Computed values

compound & symmetry & case & functional & remark & calculated band gap E$_{g}$ [eV] & measured \\
\hline
LaZnIn & P6$_{3}$mc, no. 186 & - & rMS-RPBEl & - & 0.00 & - \\
Pd$_{8}$TeSe & C2, no. 5 & (001) plane strained biaxially by +2% & HSE06 & - & 0.00 & - \\
Mg$_{8}$SSe$_{7}$ & P3m1, no. 156 & - & HSE06 & - & 3.73 & - \\
MgHf5 & P-62m & on the lattice of MgAg5 & HSE06 & - & 0.00 & - \\
TiMoTaC3 & P3m1 & -3% uniaxial strain along [0001], other dimensions held & HSE06 & - & 0.00 & - \\
YbCo$_{2}$Ga$_{2}$ & I4/mmm, no. 139 & (001) biaxial strain, ε$_{∥}$ = -3%, ε$_{⊥}$ = 0 & HSE06 & - & 0.00 & - \\
Bi$_{3}$SbV$_{4}$O$_{16}$ & P2, no. 3 & (100) plane strained biaxially by +0.8% & HSE06 & - & 3.04 & - \\
PuTl$_{3}$ & Pm-3m, no. 221 & (111) plane strained biaxially by +3% & r²SCAN & - & 0.00 & - \\
TaTi$_{2}$SiC$_{4}$ & P3m1, no. 156 & (10-10) plane strained biaxially by -4.5% & HISS & - & 0.00 & - \\
YTiPt$_{6}$ & P4/mmm, no. 123 & [110]–[001] shear strain: +2.25% & HSE03 & - & 0.00 & - \\
CrRh2Ni9 & P4/mmm & - & HISS & - & 0.00 & - \\
Na$_{4}$MgSi$_{2}$Se$_{6}$ & C2, no. 5 & -3% [100] uniaxial strain, lateral dimensions fixed & B1WC & - & 3.75 & unstrained Na4MgSi2Se6 (C2): band gap 2.85 eV (UV-vis-NIR diffuse reflectance) \\
HgZn$_{4}$As$_{3}$ & R-3m, no. 166 & lattice parameters set to NaZn$_{4}$As$_{3}$ values & r²SCAN & - & 0.00 & - \\
Zr$_{3}$TaNb$_{8}$ & R3m, no. 160 & (10-10) plane strained biaxially by +0.5% & HSE06 & - & 0.00 & - \\
PtSn4 & Ccce & +1.5% shear strain between [010] and [001] & HSE12s & - & 0.00 & unstrained PtSn4 (orthorhombic PtSn4 type, Ccce): band gap 0 eV (metallic, no gap) \\
Mn$_{6}$Fe$_{3}$Co$_{2}$Ni & Cm, no. 8 & - & HSEsol & - & 0.00 & - \\
AlBN$_{2}$ & P3m1, no. 156 & - & HSE06 & - & 5.58 & - \\
C13H16Ru & P212121 & at 2 GPa & HISS & - & 4.52 & - \\
YTaO4 & P-4m2 & at 2.5 GPa & GW (G₀W₀@LDA) & - & 3.96 & YTaO4 (phase not stated) at ambient pressure: optical gap 5.2 eV (luminescence excitation spectrum) \\
NiGaF6 & R-3 & spins ferromagnetic & r²SCAN & doubtful: the cells may be in different spin or electronic states, so their differences needn't come from the stated change & 0.76 & - \\
MnFe$_{2}$PtNi$_{2}$ & P4mm, no. 99 & - & SCAN+rVV10 & doubtful & 0.00 & - \\
BaRhIrSn$_{2}$ & P4/nmm, no. 129 & - & HISS & - & 0.00 & - \\
NbSn$_{2}$PtTe$_{8}$ & P3m1, no. 156 & - & HSE06 & - & 0.00 & - \\
BaCaMg4P4 & Cmme & - & HSE06 & - & 1.26 & - \\